Q: What does PET-MAD-S 1.6 (machine-learned potential) give for NbAlLiP$_3$ in Ama2 (remark: doubtful: it relaxed to a cell whose proportions differ from the given one's by over 8%)?
A: The bulk modulus is 57 GPa.

Q: What does PET-OMat-S (machine-learned potential) give for GaAl$_3$N$_4$ in Pm-3m (P = 12 GPa)?
A: The frequency of the lowest Γ-point optical mode (negative values denote imaginary frequencies) is 222.0 cm⁻¹.

Task: estimate the MACE-MPA-0 (machine-learned potential) result for FeCoNi2 in Cm (+3% biaxial strain in the (001) plane).
Answer: mean atomic volume 11.5 Å^3/atom

Task: estimate the PBE result for Heusler InNi$_2$Mg.
Answer: mean atomic volume 14.8 Å^3/atom

Q: What does PBE0@PBE give for AlB$_3$N$_4$ in P-4m2 (+3% biaxial strain parallel to (110))?
A: The computed smallest direct gap is 5.553 eV.

Q: What does PBE give for baddeleyite-type TiO$_2$ in P2$_1$/c ((100)-plane biaxial strain: +3%, cell clamped out of plane) (remark: doubtful: it includes the strain energy of another functional's geometry)?
A: The strain energy E$_s$ is -5.797 meV atom⁻¹.

Q: What does vdW-DF-C09 give for GaScAs$_2$ in P3m1 (P = 4 GPa)?
A: The computed E$_{gap}$ is 1.05 eV.

Task: estimate the PBE result for NaScF$_4$ in R-3m (uniaxially strained by +2.4% along [0001]).
Answer: unit-cell parameter a 3.759 Å, c lattice constant 18.92 Å, density 3.098 g/cm^3, average distance from each atom to its closest neighbor 2.158 Å, shortest F–neighbor distance in the first coordination shell 2.019 Å and first-shell F bond distance (max.) 2.676 Å

Q: What does rSCAN give for CoPd in R-3m (remark: doubtful: it includes the strain energy of another functional's geometry)?
A: The structural energy difference relative to the P-6m2 form is 6.61 meV atom⁻¹.

Q: What does MACE-MPA-0 (machine-learned potential) give for WNiPb$_2$O$_6$ in I4/m?
A: The frequency of the lowest Γ-point optical mode (negative values denote imaginary frequencies) is -56.57 cm⁻¹.

Task: estimate the PBEsol+D3(BJ) result for Al2SeS in Cm.
Answer: ΔH$_f$ -0.79 eV per atom

Q: What does r2SCAN give for MoPb$_2$O$_5$ in C2/m?
A: The computed smallest direct gap is 3.334 eV.

Task: estimate the LDA result for Ge.
Answer: energy with respect to the hexagonal diamond structure -17.42 meV atom⁻¹

Task: estimate the PET-OMAD-S (machine-learned potential) result for AlIn$_2$N$_2$Sb in P3m1.
Answer: frequency of the lowest Γ-point optical mode (negative values denote imaginary frequencies) 25.83 cm⁻¹

Q: What does PBEsol give for GeSi$_3$ in R3m (+1.5% biaxial strain parallel to (0001))?
A: The strain energy E$_s$ is 5.718 meV atom⁻¹ and the avg. in-plane stress (+ = tension) is 2.945 GPa.

Q: What does MACE-MPA-0 (machine-learned potential) give for RuZrHfN$_3$ in P-3m1 (remark: without LO-TO splitting)?
A: The highest phonon wavenumber at q = 0 (without LO–TO splitting) is 440 cm⁻¹.

Task: estimate the MACE-MPA-0 (machine-learned potential) result for Zr$_2$HfS$_6$ in P-3m1.
Answer: ΔH$_f$ -1.34 eV per atom

Task: estimate the PBEsol result for Sn3Si7 in I-4m2 (+0.75% uniaxial strain along [001]).
Answer: mean atomic volume 23.8 Å^3/atom

Q: What does r²SCAN+D3(BJ) give for MgO?
A: The mean atomic volume is 9.1 Å^3/atom.
As measured, MgO (Fm-3m) has a volume of 9.33 Å³/atom (298 K, diffraction).

Task: estimate the rSCAN result for Fe3In in Pm-3m.
Answer: mean atomic volume 13.8 Å^3/atom

Q: What does PET-OMAD-S (machine-learned potential) give for Al$_3$BN$_4$ in Pm?
A: The mean atomic volume is 9.3 Å^3/atom.

Q: What does rigid-ion Morse (force field) give for θ-Al2O3 in C2/m (-2% biaxial strain in the (001) plane)?
A: The strain energy E$_s$ is 6.329 meV atom⁻¹ and the avg. in-plane stress (+ = tension) is -5.158 GPa.

Task: estimate the PBEsol result for InN in P6$_3$/mmc.
Answer: mean atomic volume 13.0 Å^3/atom
Measurements on InN (P63mc) find a volume of 15.39 Å³/atom (diffraction).

Task: estimate the PBEsol result for InAlGa3Sb5 in Pm (+2% uniaxial strain along [001]).
Answer: first-shell Sb bond distance (max.) 2.837 Å and mean strain normal to the load axis -0.439 %